First-principles data

Q: What does r²SCAN+U give for LiV(HPO4)2 (space group P21212)?
A: The mean electron mass is 3.90 electron masses.

Q: What does r²SCAN+rVV10 give for C12H32N2O9 (space group C2)?
A: The volume is 8 Å³ per atom.
In the lab, it shows a volume of 8.25 Å³/atom (120 K, diffraction).